Benchmark for Rb2Cr2O7 (P-1)

Volume. Calculations give 17.8 Å³/atom with r²SCAN. Experiment gives 17.71 Å³/atom (293 K, diffraction).

Density. Calculations give 3.28 g/cm³ with r²SCAN. In the lab it is 3.125 g/cm³ (triclinic), 3.25 g/cm³ (triclinic, single crystal, X-ray density, X-ray diffraction) and 3.12 g/cm³ (triclinic, single crystal, directly measured density, not X-ray).